First-principles data

| formula | space group | system | theory | remark | formation energy from the elements [eV per atom] | measured |
|---|---|---|---|---|---|---|
| L12 FePt3 | - | - | DFT-PBEsol | not the ground state | -0.2 | formation enthalpy -82.6 kJ/mol (give or take 0.024) |
| monoclinic Cs2LaScCd2S6 | C2/m, No. 12 | 1 + 1 superlattice | PET-OMat-S (machine-learned potential) | - | -1.4 | - |
| hexagonal MoRuCo | P6_3/mmc, No. 194 | - | LAK | - | 0.2 | - |
| epsilon-TiO | - | - | DFT-PBEsol | - | -2.7 | TiO (phase not stated): formation enthalpy -542.7 kJ/mol (298.15 K) |
| tetragonal ordered Sr0.5Ca0.5NbO3 | P4/mmm, No. 123 | 2 + 2 superlattice | DFT-r2SCAN | - | -3.0 | - |
| CuIrAl10 | Pmmm | 2 + 2 superlattice | DFT-PBEsol | - | -0.2 | - |
| rhombohedral ordered PbHgS1.5Se0.5 | R3m, No. 160 | - | MACE-MPA-0 (machine-learned potential) | - | -0.3 | - |
| rhombohedral VSe2 | R3m, No. 160 | - | optB88-vdW | doubtful: it includes the strain energy of another functional's geometry | -0.7 | - |
| monoclinic BaSr2TeS2 | Cc, No. 9 | - | vdW-DF-cx | doubtful: it includes the strain energy of another functional's geometry | -2.2 | - |
| NbNi2 | Immm | - | DFT-PBEsol | - | -0.3 | - |
| monoclinic WBC | P2/c, No. 13 | 2 + 2 superlattice | DFT-PBEsol | - | 0.1 | - |
| tetragonal Ca2Cu2BiSb | P-4m2, No. 115 | 2 + 2 superlattice | DFT-HSE06 | doubtful: it includes the strain energy of another functional's geometry | -0.7 | - |
| rhombohedral Rh2PtAl4 | R-3m, No. 166 | - | PET-OMat-S (machine-learned potential) | - | -0.9 | - |
| Cs2LaReN4 | I-4 | - | DFT-HSE06 | - | -0.6 | - |
| MnCoN2 | P-4m2 | 1 + 1 superlattice | SevenNet-0 (machine-learned potential) | - | -0.2 | - |
| monoclinic ordered Sc2MnFeSi1.5Ge0.5 | Pm, No. 6 | 2 + 2 superlattice | DFT-r2SCAN | - | -0.6 | - |
| RuAl2 | Pnma | - | DFT-r2SCAN | - | -0.7 | - |
| tetragonal TiCo2Pt | P4/mmm, No. 123 | - | DFT-r2SCAN | doubtful | -0.5 | - |
| trigonal ordered Cd0.5Hg0.5Se0.5S0.5 | P3m1, No. 156 | 3 + 3 superlattice | PET-OMAD-S (machine-learned potential) | - | -0.3 | - |
| monoclinic Mg3Cd3S2Te4 | Cm, No. 8 | - | PET-OMat-S (machine-learned potential) | - | -0.8 | - |
| tetragonal Hf2Ge | I4/mcm, No. 140 | - | PET-OMat-S (machine-learned potential) | - | -0.6 | - |
| tetragonal ordered Ta0.5Nb0.5Mo4 | P4/n, No. 85 | 2 + 2 superlattice | DFT-PBEsol | - | -0.1 | - |
| TaWAs2 | P21/c | 2 + 2 superlattice | DFT-PBEsol | - | -0.3 | - |
| tetragonal TaPd2Ni | I4/mmm, No. 139 | - | SevenNet-0 (machine-learned potential) | - | -0.4 | - |
| NbRuCoPt | Pmmm | - | MACE-MPA-0 (machine-learned potential) | - | -0.4 | - |
| tetragonal AgCuCdSnS4 | I-4, No. 82 | - | MS2 | doubtful: it includes the strain energy of another functional's geometry | -0.4 | - |
| tetragonal ordered Mg0.5Cd0.5Y3Al2 | P4/mmm, No. 123 | 1 + 1 superlattice | DFT-r2SCAN | - | -0.4 | - |
| AlGaSSe2 | Pmm2 | 2 + 2 superlattice | DFT-PBEsol | - | -0.7 | - |
| MnSnNi6 | P4/mmm | 1 + 1 superlattice | DFT (LDA) | - | -0.1 | - |
| monoclinic Co2Cu2NiAg | Cm, No. 8 | 2 + 2 superlattice | PET-OMat-S (machine-learned potential) | - | 0.2 | - |
| VPdAu | Pmmm | 1 + 1 superlattice | vdW-DF-cx | doubtful: it includes the strain energy of another functional's geometry | -0.2 | - |
| AlB2-type ZrB2 | P6/mmm, No. 191 | - | PET-OMat-S (machine-learned potential) | - | -1.0 | formation enthalpy -78 kcal/mol (hexagonal) |